DFT results

Compound	Symmetry	Case	measured	Theory	Remark	Result
ordered Ge0.75Si0.25	P3m1, No. 156	-	-	TASK	-	theoretical Eg 0.86 eV
HfSiO4 (hafnium orthosilicate)	I4_1/amd, No. 141	[110], [001] shear strain component = +3%	unstrained HfSiO4 (I41/amd): static permittivity 9.71 (powder, LCR meter at 1 MHz)	PBEsol	-	static k value 11.9
ScNb3	P2/m	-1% uniaxial strain along [100]	-	PBE	-	V/N 19.1 Å3/atom
ordered NaReAs0.5P0.5	P4mm, No. 99	+3% isotropic strain within the (001) plane	-	PBE	-	DOS near EF (about ±0.2 eV) 0.588 states/eV per atom; total energy per atom referenced to zero strain 18.89 meV atom⁻¹; average in-plane normal stress (+ tensile, − compressive) 5.167 GPa
GeHf2N4	Pm, No. 6	-	-	HSE06@PBE	-	theoretical Eg^dir 2.593 eV
NiRu	P4/mmm, No. 123	-	-	WC	-	DOS near EF (about ±0.2 eV) 1.336 states/eV per atom; mean Fermi velocity ⟨vF⟩ 3.794 10⁵ m/s
21R-SiC	R3m	+0.8% biaxial strain in the (0001) plane	-	PET-MAD-S 1.6 (machine-learned potential)	-	total energy per atom referenced to zero strain 2.266 meV atom⁻¹; average in-plane normal stress (+ tensile, − compressive) 4.295 GPa
CuSe2NbO7	Cmcm, No. 63	-	-	LDA	-	theoretical Eg^dir 0.317 eV
SnSi2Ge3	Imm2, No. 44	-2.4% isotropic strain within the (001) plane	-	PBE	-	theoretical Eg^dir 0.387 eV
Sc2GaN3	Immm, No. 71	-	-	PBEsol	-	V/N 10.7 Å3/atom
MoOS	F-43m, No. 216	-	-	PBE	-	net magnetic moment μ 0.67 μ_B/atom
Mg3ZnO4	P-3m1	P-3m1 order with 25% unlike pairs	-	PBE	-	theoretical density 3.664 g/cc; mean nearest-neighbour (NN) spacing 2.027 angstrom; unit-cell edge length a 3.510 angstrom; c lattice constant 17.18 angstrom
B3NP2	Imm2	+2% biaxial strain in the (100) plane	-	GFN1-xTB (tight binding)	-	me* 0.72 m₀
LiBeP	P4/nmm	+1.5% biaxial strain in the (001) plane, other dimensions held	-	PBE	-	total energy per atom referenced to zero strain 3.055 meV atom⁻¹; average in-plane normal stress (+ tensile, − compressive) 2.542 GPa
CuPt-ordered InP0.5As0.5	-	+1.5% isotropic strain within the (0001) plane	-	HSE03	-	theoretical Eg^dir 0.339 eV
SnHfO4	Cmmm, No. 65	-	-	rSCAN	-	formation energy -2.84 eV/atom
CdMnTe2	I-42d, No. 122	-	-	r²SCAN	not the ground state	net magnetic moment μ 1.25 μ_B/atom
NbW2MoS8	Imm2, No. 44	-	-	PBE	doubtful: the average over energy may be far from the value at the Fermi level itself, and can even change the other way	DOS near EF (about ±0.4 eV) 0.237 states/eV per atom
AlCu	P-1, No. 2	-	-	PBE	-	DOS near EF (about ±0.2 eV) 0.222 states/eV per atom
ordered MoSe1.5Te0.5	Imm2, No. 44	+3% isotropic strain within the (010) plane	-	LDA	doubtful: the gap is so narrow that the bands may be inverted	me* 0.66 m₀
WVO4	Cmmm, No. 65	-	-	PBE	-	DOS near EF (about ±0.2 eV) 0.442 states/eV per atom; degree of spin polarisation around EF 58.53 %; maximum atom-resolved spin moment 1.675 Bohr magnetons
tetragonal strontium nickel molybdate	-	-	-	PBEsol	doubtful	harmonic mean of the directional hole effective masses 0.705 m₀
BaSrPI	R3m, No. 160	-	-	HSE06@PBE	-	theoretical Eg^dir 2.152 eV
Fe5Co2MnNi2	P4/mmm, No. 123	-	-	PET-OMat-S (machine-learned potential)	-	formation energy 0.04 eV/atom